Simulation summary

C6H4BBrO2 (C2/c) by DFT-LDA → CBM effective mass 1.66 m0
Cs$_{2}$MgIBr$_{3}$ (Immm, No. 71), at 1.5 GPa by GGA-PBEsol → calculated electronic band gap 3.4 eV
K2CaH4 (I4/mmm) by SevenNet-0 (machine-learned potential) → formation enthalpy -0.3 eV per atom
dinickel boride (I4/mcm, No. 140) by SevenNet-0 (machine-learned potential) → V/N 9 Å^3/atom [experiment: volume 8.82 Å³/atom (diffraction)]
ε-titanium monoxide, +1.5% biaxial strain in the (0001) plane by HSE06 hybrid DFT → calculated electronic band gap 0.0 eV
ferroelectric orthorhombic zirconium dioxide, +3% shear strain between [010] and [100] by PET-MAD-S 1.6 (machine-learned potential) → strain-induced change in total energy 3.871 meV atom⁻¹, shear stress 3.622 GPa
ScMn2Ge4 (I4/mmm) by HISS → total magnetic moment per atom 1.2 Bohr magnetons per atom
Fe5Co2Ni5 (C2/m), +3.38% shear strain between [010] and [001] by HSE06 hybrid DFT → calculated electronic band gap 0.0 eV
MnGe3SSe3 (Cm) by PBEsol+SOC (remark: not the ground state) → largest atomic spin magnetic moment 4.150 Bohr magnetons, maximum absolute site-resolved orbital moment m$_{orb}$ 0.011 Bohr magnetons
CaPb2Hf3O9 (Cmmm), at 1.5 GPa by evGW@r2SCAN → calculated electronic band gap 3.9 eV
Fe$_{3}$Sn$_{4}$ (C2/m, No. 12), at 4.5 GPa by GGA-PBEsol → DOS near E$_{F}$ (about ±0.4 eV) 0.699 states/eV per atom, largest atomic spin magnetic moment 1.998 Bohr magnetons
Ga5Al2Sb7 (I-4m2), -1.2% uniaxial strain along [001] by PET-MAD-S 1.6+D3(BJ) (machine-learned potential) → V/N 28 Å^3/atom
Al$_{3}$Mo$_{2}$Cu (P4/mmm, No. 123), -2% biaxial strain in the (001) plane by HSE06 hybrid DFT (remark: doubtful) → strain-induced change in total energy 11.24 meV atom⁻¹
Mg$_{2}$Cd$_{2}$S$_{3}$Se (R3m, No. 160) by r2SCAN meta-GGA → hole effective mass (harmonic mean over directions) 0.486 m0
Si$_{3}$C$_{2}$Ge (Cm, No. 8) by r2SCAN meta-GGA → calculated electronic band gap 0.0 eV
LaCu$_{2}$BiO$_{2}$S$_{2}$ (Cmm2, No. 35) by r2SCAN meta-GGA → calculated electronic band gap 1.5 eV